First-principles data

PBE0@PBE predicts that the (11-20) surface of α-LiAlO2 (R-3m) (8.4 Å film) has a calculated direct band gap of 5.927 eV. GGA-PBE gives rhombohedral GeBi2Te4 (R-3m) a calculated direct band gap of 0.543 eV. Experimentally, it has a band gap of 0.2 eV. HSE06@PBE gives a sheet of orthorhombic SnGeS2 (Pmc2_1) (1 layer thick) a calculated direct band gap of 2.454 eV. GGA-PBE gives GeSe2 (I-42d) a calculated direct band gap of 1.681 eV. Experimentally, GeSe2 (P21/c) has a band gap of 2.5 eV (crystalline). DFT-LDA gives a (010) film of ZrO2 (ca. 8 Å thick, outermost zirconium exchanged for titanium) a calculated direct band gap of 2.368 eV. HSE06@PBE gives a (0001) film of Si3N4 (about 7 Å thick, with As for the outermost N) a calculated direct band gap of 2.074 eV. PBEsol+D3 predicts that rhombohedral BiSbSTe2 (R3m) has a calculated direct band gap of 0.151 eV. GGA-PBEsol predicts that the (110) surface of zinc-blende AlAs (F-43m) (14.1 Å film) has a calculated direct band gap of 1.352 eV. In the lab, bulk AlAs (F-43m) shows a smallest direct gap of 3.01 eV (300 K). HSE predicts that a (001) film of SrH2 (about 14 Å thick) has a calculated direct band gap of 3.844 eV. GGA-PBEsol gives the (11-20) surface plane of rhombohedral NaSbTe2 (R-3m) (slab thickness = 8.7 Å) a calculated direct band gap of 1.081 eV. Experimentally, bulk NaSbTe2 (alloy, Fm-3m) has a band gap of 0.47 eV. PBE0@PBE predicts that the (001) surface plane of cubic TlCl (Fm-3m) (slab thickness = 16.3 Å) has a calculated direct band gap of 4.274 eV. In experiments on bulk TlCl (CsCl structure, Pm-3m), the smallest direct gap is 3.41 eV (4.2 K, X6+ to X6-). HSE06@PBE gives a (10-10) film of InN (~12 Å thick) a calculated direct band gap of 0.701 eV. GLLB-SC gives Cd2ZnCl6 (C2/m) a calculated direct band gap of 6.180 eV. DFT-LDA gives a sheet of alpha-MoCl3 (1 layer thick) (remark: doubtful: the gap is so narrow that the bands may be crossed or inverted) a calculated direct band gap of 0.043 eV. HSE06@PBE gives the (100) surface of CdHgS2 (Pmn21) (12.7 Å film) a calculated direct band gap of 1.915 eV. HSE03 gives the (100) surface plane of monoclinic Sc2GaAl3N6 (C2/m) (slab thickness = 13.6 Å) a calculated direct band gap of 1.527 eV. HSE gives the (001) surface plane of monoclinic SnGeO4 (P2_1/c) (slab thickness = 9.8 Å) a calculated direct band gap of 2.230 eV. GGA-PBE predicts that tetragonal AgInTe2 (I-42d) (remark: doubtful: the gap is so narrow that the bands may be crossed or inverted) has a calculated direct band gap of 0.025 eV. Measurements on AgInTe2 (I-42d) find a smallest direct gap of 1.12 eV (300 K, absorption). HSE gives anatase (TiO2) a calculated direct band gap of 3.973 eV. Experiment gives TiO2 (I41/amd) a smallest direct gap of 3.98 eV (anatase, experiment quoted from earlier work). HSE06@PBE predicts that a (110) film of LiCl (~7 Å thick) has a calculated direct band gap of 6.391 eV. RPBE gives a (100) film of Al2O3 (ca. 12 Å thick, outermost aluminum exchanged for indium) a calculated direct band gap of 3.234 eV. GGA-PBEsol predicts that the (100) surface plane of tetragonal Cd4HgTe5 (I-4) (slab thickness = 15.4 Å) has a calculated direct band gap of 0.753 eV. When bulk Cd4HgTe5 (alloy, F-43m) is measured, the band gap is 1.05 eV (300 K, optical transmission). DFT-LDA predicts that a sheet of monoclinic WMoSe4 (Pm) (4L) has a calculated direct band gap of 1.138 eV. In the lab, bulk WMoSe4 (alloy, P63/mmc) shows a smallest direct gap of 1.6 eV (80 K, reflectance). GGA-PBE gives the (11-20) surface plane of rhombohedral CdSiAs2 (R3m) (slab thickness = 8.2 Å) a calculated direct band gap of 0.552 eV. In experiments on CdSiAs2 (chalcopyrite, I-42d), the band gap is 1.52 eV (300 K, direct, undoped).